First-principles data

DFT-PBEsol predicts that the (11-20) surface of GaTaC2 [R3m] (3.4 Å film) has an ionization potential (IP) of 4.23 eV.

PBE+D3 gives Sb2SeTe2 [R3m, #160] (remark: doubtful: it includes the strain energy of another functional's geometry) a ΔEf of -0.16 eV atom⁻¹.

PET-MAD-S 1.6 (machine-learned potential) predicts that Cd2NF [R-3m, #166] has a lowest q = 0 optical phonon frequency ν_opt (minus sign if imaginary) of 60.26 cm⁻¹.

optB88-vdW predicts that Sc6CdIn [P-6m2, #187] (remark: doubtful: the average over energy may be far from the value at the Fermi level itself, and can even change the other way) has an electronic DOS in a window of about ±0.4 eV centered on the Fermi energy of 1.369 states/eV per atom.

rev-vdW-DF2 gives a sheet of GeBi2Te4 [R-3m] (1 layer) a mean NN distance of 3.038 Å, an out-of-plane distance between the outermost atoms of 11.08 Å and a cell length a of 4.333 Å.

DFT (LDA) predicts that YScInN3 [Pmmm, #47] (remark: doubtful) has a hole conductivity effective mass (directional harmonic mean) of 0.447 m₀.

DFT-r2SCAN predicts that fergusonite YNbO4 has a mean atomic volume of 12.3 Å^3/atom. Experimentally, YNbO4 (C2/c) has a volume of 12.36 Å³/atom (diffraction).

revPBE predicts that a (001)-oriented slab of PbSe (approximately 9 Å thick, with Sr on the outermost Pb sites) has an ionization potential (IP) of 3.99 eV.

WC gives a Zr_{In} center in ordered Sc0.5In0.5N [R-3m, #166] (+1.6% equibiaxial strain in (0001) ∥ cubic {111}, replacing 1 in every 7) (remark: doubtful) a cell spin magnetic moment of 0.001 μB and a max. atomic spin moment ms of 0.000 μB.

DFT-PBEsol gives the (11-20) face of ordered Sn0.5Ge0.5Te [C2/m, #12] (8.6-Å-thick slab) an ionization potential (IP) of 4.43 eV.

PBE+D3(BJ) predicts that a two-dimensional crystal of ordered GaSe0.5S0.5 [R3m, #160] (number of layers: 1) has a ΔEf of -0.59 eV atom⁻¹.

DFT (LDA) predicts that the (111) face of Cu3Au-type PtNi3 (4.2-Å-thick slab) has a work function Φ of 5.47 eV.

DFT-PBEsol gives a neutral Te-on-Sb antisite (site 1 of 3) in a sheet of InSb3Te6 (20-atom cell) a calculated widest band gap in the vicinity of the Fermi level of 0.253 eV and a calculated gap between the highest occupied and lowest unoccupied levels of 0.000 eV.

DFT-PBE predicts that TiSi [Cmmm, #65] has an electronic DOS in a window of about ±0.2 eV centered on the Fermi energy of 0.596 states/eV per atom.

optB86b-vdW gives the (110) surface of Li2MgTl [Fm-3m] (4.7 Å film) a work function Φ of 3.51 eV.

PBE+D3(BJ) gives TaMoS4 [Pm, #6] a mean layer spacing of 5.874 Å.

HSEsol gives the (100) face of BiCuSeO [P4/nmm, #129] (7.9-Å-thick slab) an ionization potential (IP) of 4.93 eV.

PET-OMAD-S (machine-learned potential) gives a neutral Ge_{i} center in GeSi2 [P-3m1, #164] (-1.2% biaxial strain in the (0001) plane (cubic {111}), 54-atom supercell, Ge-rich conditions) a formation energy E_f of 3.38 eV.

DFT (LDA) predicts that a neutral Si_{C} center in Ge4Si3C [R3m, #160] (supercell of 32 atoms) has an electronic DOS in a window of about ±0.4 eV centered on the Fermi energy of 0.118 states/eV per atom.

HSE06@PBE predicts that NaLiTa2O6 [R3, #146] has a calculated widest band gap in the vicinity of the Fermi level of 5.178 eV and a calculated gap between the highest occupied and lowest unoccupied levels of 5.178 eV.

PBE0@PBE predicts that As2Se3 [C2/m] has a calculated energy gap of 1.48 eV. In the lab, As2Se3 (amorphous) shows an optical gap of 1.76 eV (Tauc plot).

DFT-PBEsol gives the (100) face of Co2HfSi2 [I4/mmm, #139] (5.5-Å-thick slab) a work function Φ of 4.62 eV.

rev-vdW-DF2 gives a two-dimensional crystal of GeSiO3 [R-3, #148] (2-layer stack) a cleaving energy of 0.22 J m-2.

DFT-PBEsol gives an As_{Ge} center in GeSi4C [P3m1, #156] ((0001) biaxial strain ε∥ = -2% (ordered-cell indexing), 1 of 4 sublattice sites) a substitution energy of -0.06 eV.

DFT-PBE gives the (10-10) surface of 4H-SiC [P63mc] (10.7 Å film, hydrogen-capped) a conduction band minimum below the vacuum level of 2.42 eV.

DFT-r2SCAN gives the (010) face of ordered Sc0.75Al0.25N [C2/m, #12] (6.2-Å-thick slab) a surface energy σ of 2.63 J m-2.

DFT-PBEsol predicts that the (001) face of TiO2-B (6.3-Å-thick slab) has an ionization potential (IP) of 6.93 eV. In the lab, TiO2 (P42/mnm) shows an ionisation energy of 7.36 eV (single crystal, (001) face, photoelectron spectroscopy).

DFT-PBE predicts that a (100)-oriented slab of ZrO2 (approximately 9 Å thick, with Ti on the outermost Zr sites) has an ionization potential (IP) of 5.97 eV.

DFT-PBEsol predicts that Hg substituting for Al (site 2 of 2) in D022 ZrAl3 [I4/mmm] (1 in 27) (remark: doubtful: it includes the strain energy of another functional's geometry) has a substitution energy of -0.13 eV.

DFT-HSE06 gives a Cu_{Zn} center (site 1 of 2) in ZnO [P6_3mc, #186] (25% Cu doping) a calculated gap between the highest occupied and lowest unoccupied levels of 0.000 eV, a cell spin magnetic moment of 1 μB and a max. atomic spin moment ms of 0.640 μB.

DFT (LDA) predicts that the (100) face of ordered Hf0.5Ti0.5Si [Pmn2_1, #31] (7.4-Å-thick slab) has a work function Φ of 4.03 eV.

HSE06@PBE gives skippenite (Bi2Se2Te) [R-3m] a calculated minimum direct energy gap of 0.945 eV. Measurements on Bi2Se2Te (alloy, R-3m) find a band gap of 0.25 eV (ARPES at 10-80 K).